Calculated properties

[HSE06] Na5H4F [R-3m, no. 166], neutral point defect v(H) (site 2 of 2), calculated in a cell of 40 atoms: calculated widest gap near the Fermi level = 2.696 eV, calculated gap between filled and empty levels = 1.269 eV, net spin moment of the cell = 1 μB, largest spin moment on one atom = 0.017 μB
[r2SCAN+SOC] Y2Sc4InN7 [Imm2, no. 44]: calculated widest gap near the Fermi level = 0.798 eV, calculated gap between filled and empty levels = 0.798 eV
[PBEsol] Rb2CaZn2S4 [C2/m, no. 12], neutral point defect v(S) (3-fold site), calculated in a cell of 36 atoms: calculated widest gap near the Fermi level = 1.795 eV, calculated gap between filled and empty levels = 1.795 eV
[PBEsol] RaMnTeO6 [P312], neutral Ra interstitial, 27-atom cell: calculated widest gap near the Fermi level = 0.299 eV, calculated gap between filled and empty levels = 0.000 eV
[PBEsol] strontium orthostannate (Sr2SnO4) [P42/ncm, no. 138], point defect Pt(Sn), 1/4 substitution: calculated widest gap near the Fermi level = 1.212 eV, calculated gap between filled and empty levels = 1.212 eV [lab value: undoped Sr2SnO4 (Cmce): optical gap 4.6 eV (roughly, at an unstated temperature, by optical absorption)]
[r2SCAN+D3(BJ)] orthorhombic SiSe2 [Ibam], Sb substituting for Si, 1 in 16: calculated widest gap near the Fermi level = 1.165 eV, calculated gap between filled and empty levels = 0.536 eV [lab value: undoped SiSe2 (phase not stated): band gap 2.4 eV]
[HSE06] MgCd6Te7 [Cm, no. 8], point defect Sb(Cd) (site 3 of 3), 1/12 substitution: calculated widest gap near the Fermi level = 1.067 eV, calculated gap between filled and empty levels = 1.067 eV, net spin moment of the cell = 1 μB, largest spin moment on one atom = 0.426 μB
[TASK] Fr2TlTaO4 [Imm2, no. 44]: calculated widest gap near the Fermi level = 5.732 eV, calculated gap between filled and empty levels = 5.732 eV
[LDA] Zn2SnSe4 [I-42m, no. 121], point defect Ti(Sn), 1/5 substitution: calculated widest gap near the Fermi level = 1.206 eV, calculated gap between filled and empty levels = 1.206 eV
[HSE06] CuPN2 [I-42d, no. 122], point defect Ge(N), 1/16 substitution: calculated widest gap near the Fermi level = 1.270 eV, calculated gap between filled and empty levels = 0.000 eV
[HSE06] Sr3In2As4 [C2/m]: calculated widest gap near the Fermi level = 0.782 eV, calculated gap between filled and empty levels = 0.782 eV
[r2SCAN+D3(BJ)-ATM] Hf2TiSSe5 [Cm, no. 8], point defect Br(Se) (site 5 of 5), 1/15 substitution: calculated widest gap near the Fermi level = 0.563 eV, calculated gap between filled and empty levels = 0.000 eV
[LDA] Pb8S3Se3Te2 [Pm] (remark: doubtful: the cell's symmetry or starting geometry may have kept it from a lower structure): calculated widest gap near the Fermi level = 0.391 eV, calculated gap between filled and empty levels = 0.391 eV
[HISS] Li6CoO4 [P42/nmc], Mn substituting for Li (site 2 of 2), 4.17% Mn: calculated widest gap near the Fermi level = 1.903 eV, calculated gap between filled and empty levels = 1.809 eV, net spin moment of the cell = 16 μB, largest spin moment on one atom = 3.633 μB
[DSH] cubic BaSnO3 [Pm-3m], Hf substituting for Sn, 1 in 8: calculated widest gap near the Fermi level = 4.515 eV, calculated gap between filled and empty levels = 4.515 eV [lab value: undoped BaSnO3 (perovskite, Pm-3m): band gap 3.1 eV]
[HSE06] InGa5P3As3 [Pmm2, no. 25], neutral point defect v(P) (next to 3 Ga and 1 In), calculated in a cell of 24 atoms: calculated widest gap near the Fermi level = 0.318 eV, calculated gap between filled and empty levels = 0.000 eV
[HSE03] In2GaSe3 [C2/m, no. 12], neutral point defect v(In) (next to 1 In and 3 Se), calculated in a cell of 36 atoms (remark: doubtful): calculated widest gap near the Fermi level = 0.686 eV
[PBEsol+U] orthorhombic cadmium diphosphide, point defect Co(P) (site 2 of 2), 1/16 substitution: calculated widest gap near the Fermi level = 0.577 eV, calculated gap between filled and empty levels = 0.577 eV [lab value: undoped CdP2 (P43212): band gap 2.02 eV (single crystal, 293 K)]
[HSE06] magnesium hexafluorozirconate (MgZrF6) [Fm-3m, no. 225]: calculated widest gap near the Fermi level = 9.151 eV, calculated gap between filled and empty levels = 9.151 eV
[HSE06] BeHg3Te4 [Amm2, no. 38], point defect Bi(Te) (next to 1 Be and 3 Hg), 1/16 substitution: calculated widest gap near the Fermi level = 0.394 eV, calculated gap between filled and empty levels = 0.000 eV
[HSEsol] Hf3S3Se2Te, neutral point defect v(S) in a sheet, calculated in a cell of 36 atoms: calculated widest gap near the Fermi level = 1.245 eV, largest spin moment on one atom = 0.000 μB
[HSE06] LuAP (LuAlO3) [Imma, no. 74], point defect Cd(Al), 1/8 substitution: calculated widest gap near the Fermi level = 4.832 eV, calculated gap between filled and empty levels = 0.675 eV, net spin moment of the cell = 1 μB, largest spin moment on one atom = 0.167 μB
[RS-DDH] chalcopyrite silver gallium sulfide [I-42d, no. 122]: calculated widest gap near the Fermi level = 2.318 eV, calculated gap between filled and empty levels = 2.318 eV [lab value: band gap 2.7 eV (chalcopyrite, 298 K)]
[DD-RSH-CAM] α-germanium selenide: calculated widest gap near the Fermi level = 1.425 eV, calculated gap between filled and empty levels = 1.425 eV [lab value: band gap 1.16 eV (orthorhombic)]
[HSE06] InN [F-43m], Pd substituting for In, 1 in 16: calculated widest gap near the Fermi level = 0.392 eV, calculated gap between filled and empty levels = 0.392 eV, net spin moment of the cell = 3 μB, largest spin moment on one atom = 1.285 μB [lab value: undoped InN (zincblende, F-43m): band gap 0.61 eV (direct)]
[HSE06] Ba3CaF8 [I4/mmm, no. 139], neutral point defect Ca(Ba) (site 1 of 2), calculated in a cell of 24 atoms: calculated widest gap near the Fermi level = 8.101 eV, calculated gap between filled and empty levels = 8.101 eV
[HSE06] actinium oxychloride (AcOCl) [P4/nmm, no. 129]: calculated widest gap near the Fermi level = 5.799 eV, calculated gap between filled and empty levels = 5.799 eV
[HSEsol] HgTe [P3221], Mg substituting for Hg, 16.7% Mg: calculated widest gap near the Fermi level = 1.002 eV, calculated gap between filled and empty levels = 1.002 eV [lab value: undoped HgTe (phase not stated): band gap 0.0 eV (zero-gap material)]
[HSE06+D3(BJ)] β-InSe [P63/mmc], Te substituting for In, 1 in 16: calculated widest gap near the Fermi level = 1.000 eV, calculated gap between filled and empty levels = 1.000 eV, net spin moment of the cell = 1 μB, largest spin moment on one atom = 0.342 μB [lab value: InSe (P63/mmc): band gap 1.34 eV (as the energy of the lowest free exciton, at 17 K, by optical absorption, on a single crystal)]
[GW (G0W0@HSE06)] GaAl3P4 [Pmm2], under -0.75% of biaxial strain in the (100) plane ({110} on the underlying cubic axes): calculated widest gap near the Fermi level = 2.175 eV, calculated gap between filled and empty levels = 2.175 eV
[DD-RSH-CAM] Cs3RbBr4 [I4/mmm, no. 139], neutral point defect O(i), calculated in a cell of 32 atoms (remark: doubtful: the step to a band edge, which was taken from another method's bands, may not hold here): calculated widest gap near the Fermi level = 7.437 eV, calculated gap between filled and empty levels = 7.437 eV
[r2SCAN50] Fr2CdSe2 [Ibam]: calculated widest gap near the Fermi level = 4.751 eV, calculated gap between filled and empty levels = 4.751 eV